CdZnTe2 (space group R3m), -2.4% (0001) biaxial strain by DFT (PBE) (remark: without LO-TO splitting) -> highest zone-center phonon 167 cm⁻¹
LiAlNCl (space group R3m) by PBE+D3(BJ) (remark: without LO-TO splitting) -> highest zone-center phonon 642 cm⁻¹
TiSnTe4 (space group P2/m) by r2SCAN+D3(BJ)-ATM (remark: without LO-TO splitting) -> highest zone-center phonon 240 cm⁻¹
Ru2PdNi2Si10 (space group R3m) by PET-OMat-S (machine-learned potential) (remark: without LO-TO splitting) -> highest zone-center phonon 351 cm⁻¹
CuCd2ZnO4 (space group P3m1) by PET-OMat-S (machine-learned potential) (remark: without LO-TO splitting) -> highest zone-center phonon 521 cm⁻¹
Ti3WSi8 (space group Amm2) by SevenNet-0 (machine-learned potential) (remark: without LO-TO splitting) -> highest zone-center phonon 377 cm⁻¹
CdTe by PBEsol+D3(BJ) (remark: without LO-TO splitting) -> highest zone-center phonon 157 cm⁻¹; vs experimental value: highest zone-centre phonon = 141 cm⁻¹ (Raman scattering)
rutile SnO2, applied [100]–[001] shear of +1.5% by rigid-ion Morse (force field) (remark: without LO-TO splitting) -> highest zone-center phonon 858 cm⁻¹; vs experimental value: unstrained SnO2 (rutile, P42/mnm): highest zone-centre phonon = 777 cm⁻¹ (single crystal, B2g mode)
Mn3RhN (space group Pm-3m), P = 12 GPa by DFT (PBE) (remark: without LO-TO splitting) -> highest zone-center phonon 613 cm⁻¹
PbCdCl4 (space group P4/mmm) by DFT (LDA) (remark: without LO-TO splitting) -> highest zone-center phonon 243 cm⁻¹
Zn2SeTe (space group R3m), uniaxial strain ∥ [0001]: -2% by CHGNet 0.3.0 (machine-learned potential) (remark: without LO-TO splitting) -> highest zone-center phonon 168 cm⁻¹
antiperovskite Cr3GaN (space group Pm-3m) by DFT (PBEsol) (remark: without LO-TO splitting) -> highest zone-center phonon 685 cm⁻¹
ZnAl2O4 (space group Fd-3m), in the CdAl2O4 lattice by DFT (PBEsol) (remark: without LO-TO splitting) -> highest zone-center phonon 655 cm⁻¹; vs experimental value: unstrained ZnAl2O4 (Fd-3m): highest zone-centre phonon = 758 cm⁻¹ (single crystal, Raman)
TaNbN2 (space group Pmm2) by PET-OMat-S (machine-learned potential) (remark: without LO-TO splitting) -> highest zone-center phonon 569 cm⁻¹
tetragonal PbTiO3 (space group P4mm) by DFT (LDA) (remark: without LO-TO splitting) -> highest zone-center phonon 624 cm⁻¹; vs experimental value: highest zone-centre phonon = 626.8 cm⁻¹ (tetragonal perovskite, ceramic, 300 K, unpolarised Raman)
CdPbS2 (space group R3m) by PET-OMAD-S (machine-learned potential) (remark: without LO-TO splitting) -> highest zone-center phonon 280 cm⁻¹
NaInO2 (space group R-3m), in the AgInO2 lattice by DFT (PBEsol) (remark: without LO-TO splitting) -> highest zone-center phonon 577 cm⁻¹
In4Al2P3Sb3 (space group Cm) by DFT (PBEsol) (remark: without LO-TO splitting) -> highest zone-center phonon 359 cm⁻¹
GaAl2As3 (space group P3m1) by PET-MAD-S 1.6+D3(BJ) (machine-learned potential) (remark: without LO-TO splitting) -> highest zone-center phonon 384 cm⁻¹
AlB2-type HfB2 by PET-OMat-S (machine-learned potential) (remark: without LO-TO splitting) -> highest zone-center phonon 790 cm⁻¹
HfWO4 (space group Pc) by PET-OMat-S (machine-learned potential) (remark: without LO-TO splitting) -> highest zone-center phonon 738 cm⁻¹
GaBP2 (space group P-4m2) by DFT (PBEsol) (remark: without LO-TO splitting) -> highest zone-center phonon 674 cm⁻¹
Pb2SeTe (space group R3m), on the lattice of Hg2SeTe by DFT (PBEsol) (remark: without LO-TO splitting) -> highest zone-center phonon 141 cm⁻¹
InGaN2 (space group P-4m2), uniaxial strain ∥ [001]: +3% by GFN1-xTB (tight binding) (remark: without LO-TO splitting) -> highest zone-center phonon 436 cm⁻¹